First-principles data

When HfAuAgZn (space group Imm2) is calculated with r2SCAN, the lattice constant a is 4.609 Å, the lattice constant b is 4.611 Å, the lattice constant c is 6.517 Å, the density is 13.16 g/cm³, the mean distance to the nearest neighbour is 2.822 Å and the mean distance from Hf to its 8 nearest neighbours is 2.823 Å.
We ran r2SCAN on BaHfAs2O8 (space group C2/m) and found that its lattice constant a is 8.608 Å, its lattice constant b is 5.567 Å, its lattice constant c is 7.973 Å, its density is 5.170 g/cm³ and its β of the conventional cell is 93.61 °.
When Nb6WZn (space group I4/mmm) is calculated with r2SCAN, the lattice constant a is 4.625 Å, the lattice constant c is 12.97 Å, the density is 9.655 g/cm³ and the mean distance to the nearest neighbour is 2.813 Å.
When La2CoNiSe6 (space group R-3) is calculated with r2SCAN, the lattice constant a is 7.153 Å, the lattice constant c is 14.60 Å, the density is 6.695 g/cm³, the mean distance to the nearest neighbour is 2.561 Å and the mean distance from La to its 11 nearest neighbours is 3.248 Å.
We ran r2SCAN on L10 TiAl and found that its lattice constant a is 2.814 Å, its lattice constant c is 4.054 Å, its density is 3.870 g/cm³ and its mean distance to the nearest neighbour is 2.814 Å. Experiment gives TiAl (tetragonal P4/mmm) a = 2.826, c = 4.074 Å (phase in multiphase Dy-doped Ti-Al alloy, XRD Rietveld refinement). Experiment gives TiAl (γ, tetragonal, P4/mmm) a density of 3.84 g/cm³.
When HgGa2Se2 (space group C2/m) is calculated with PBEsol, the lattice constant a is 6.466 Å, the lattice constant b is 3.738 Å, the lattice constant c is 11.08 Å, the density is 6.294 g/cm³, the mean distance to the nearest neighbour is 2.700 Å and the mean distance from Ga to its 4 nearest neighbours is 2.451 Å.
We ran r²SCAN+D3(BJ) on HfSnPtSe6 (space group R3) (at 3 GPa) and found that its lattice constant a is 6.403 Å, its lattice constant c is 17.43 Å, its density is 7.775 g/cm³, its mean distance to the nearest neighbour is 2.554 Å, its shortest distance from Hf to its first shell of neighbours is 2.659 Å and its longest distance from Hf to its first shell of neighbours is 2.673 Å.
When CsClF6 (space group R-3) (+0.8% (0001) biaxial strain) is calculated with r2SCAN, the lattice constant a is 7.841 Å, the lattice constant c is 7.863 Å, the density is 3.360 g/cm³, the mean distance to the nearest neighbour is 1.967 Å, the shortest distance from Cl to its first shell of neighbours is 1.797 Å and the longest distance from Cl to its first shell of neighbours is 1.797 Å.
We ran r²SCAN+D3(BJ) on SnBr2I2 (space group C2/c) (at 1.5 gigapascals) and found that its lattice constant a is 12.92 Å, its lattice constant b is 5.699 Å, its lattice constant c is 10.98 Å, its density is 4.877 g/cm³, its mean distance to the nearest neighbour is 2.546 Å and its shortest distance from Br to its first shell of neighbours is 2.471 Å. Measurements on SnBr2I2 (phase not stated) at ambient pressure find a density of 3.631 g/cm³ (288 K).
We ran r2SCAN on SrCa3Ge4 (space group Cm) (uniaxially strained by +1% along [100]) and found that its lattice constant a is 9.335 Å, its lattice constant b is 8.096 Å, its lattice constant c is 5.951 Å, its density is 4.001 g/cm³, its mean distance to the nearest neighbour is 2.865 Å and its shortest distance from Ge to its first shell of neighbours is 2.580 Å.
We ran r2SCAN on RhAuNi2Ge2 (space group P4mm) and found that its lattice constant a is 3.655 Å, its lattice constant c is 6.171 Å, its density is 11.33 g/cm³, its mean distance to the nearest neighbour is 2.392 Å and its mean distance from Au to its 13 nearest neighbours is 2.855 Å.
When Se2S (space group C2) (-0.5% (010) biaxial strain) is calculated with HSE06+D3, the lattice constant a is 7.768 Å, the lattice constant b is 4.783 Å, the lattice constant c is 4.690 Å, the density is 3.621 g/cm³, the mean distance to the nearest neighbour is 2.200 Å and the shortest distance from Se to its first shell of neighbours is 2.200 Å.
We ran r2SCAN on L12 NbRh3 (-3% (111) biaxial strain) and found that its lattice constant a is 3.812 Å, its density is 12.06 g/cm³, its mean distance to the nearest neighbour is 2.652 Å, its shortest distance from Nb to its first shell of neighbours is 2.652 Å, its longest distance from Nb to its first shell of neighbours is 2.738 Å and its strain normal to the (111) plane is 1.678 %. In experiments on unstrained NbRh3 (Pm-3m), a = 3.865 Å (diffraction).
We ran HSE06 on high-pressure clinoenstatite (MgSiO3) and found that its lattice constant a is 9.427 Å, its lattice constant b is 8.853 Å, its lattice constant c is 5.010 Å, its density is 3.274 g/cm³, its mean distance to the nearest neighbour is 1.696 Å and its β of the conventional cell is 103.1 °. Experimentally, MgSiO3 (phase not stated) has a density of 3.21 g/cm³ (293 K).
We ran r2SCAN on Pd3Cu2Ge (space group Cmmm) (uniaxially strained by -3% along [010]) and found that its lattice constant a is 4.055 Å, its lattice constant b is 11.45 Å, its lattice constant c is 3.518 Å, its density is 10.55 g/cm³, its mean distance to the nearest neighbour is 2.581 Å and its shortest distance from Ge to its first shell of neighbours is 2.563 Å.
We ran HSE06 on tetragonal PbTiO3 (space group P4mm) and found that its lattice constant a is 3.807 Å, its lattice constant c is 4.688 Å, its density is 7.405 g/cm³, its mean distance to the nearest neighbour is 1.966 Å, its shortest distance from Ti to its first shell of neighbours is 1.715 Å and its longest distance from Ti to its first shell of neighbours is 1.974 Å. Experiment gives it a = 3.889 Å (macedonite, tetragonal) and a density of 7.9 g/cm³ (single crystal).